Cd3Zn2STe4 (Cm) / evGW0@r²SCAN / computed min. direct gap 1.861 eV
trigonal RbAlGeBr6 (P312, no. 149) / DD-RSH-CAM / computed min. direct gap 5.497 eV
orthorhombic ordered AgBr0.5Cl0.5 (Cmmm, no. 65), using the Na2BrCl cell parameters / LDA (VWN) / computed min. direct gap 1.055 eV
orthorhombic Ag2SiS3 (Cmc21, no. 36) / HSE06 / computed min. direct gap 2.794 eV
orthorhombic silicon(IV) selenide (Ibam, no. 72), at 0.5 GPa / HSE06+D3(BJ) / computed min. direct gap 2.860 eV
triclinic CuAuCdGeS3Te (P1, no. 1), at 1 GPa / HSE06 / computed min. direct gap 0.948 eV
monoclinic TlCdFI2 (P21/m, no. 11), using the TlCdFBr2 cell parameters / DD-PBE0 / computed min. direct gap 3.528 eV
tetragonal Na2AsF5 (I4mm, no. 107) / DD-PBE0 / computed min. direct gap 9.525 eV
CaF2 (Pnma) / B3PW91 / computed min. direct gap 10.21 eV [lab value: CaF2 (fluorite, Fm-3m): smallest direct gap 11.7 eV (single crystal, Γ15-Γ1 interband transition, above exciton peak, reflection spectra)]
rhombohedral carbon dioxide (CO2) (R-3m, no. 166), at 1.5 GPa / rVV10 (remark: doubtful: two programs disagree under rVV10) / computed min. direct gap 7.350 eV
orthorhombic lead cadmium sulfide (PbCd2S3) (Imm2, no. 44) / mBJ / computed min. direct gap 2.856 eV
tetragonal rubidium lithium calcium telluride (RbLiCaTe2) (I-4m2, no. 119) / revM11 / computed min. direct gap 7.448 eV
trigonal SnB2O3Br2 (P31m, no. 157) / rVV10 / computed min. direct gap 0.692 eV
trigonal Cd3Mg3S2Se4 (P3m1, no. 156) / PBEsol / computed min. direct gap 1.226 eV
stannite CZGeSe, shear strain of +5.4% between the [001] and [100] directions / mBJ / computed min. direct gap 0.425 eV [lab value: unstrained Cu2ZnGeSe4 (I-4): band gap 1.38 eV (powder, diffuse reflectance)]
monoclinic PdTeO3 (P21/m, no. 11) / mBJ / computed min. direct gap 1.417 eV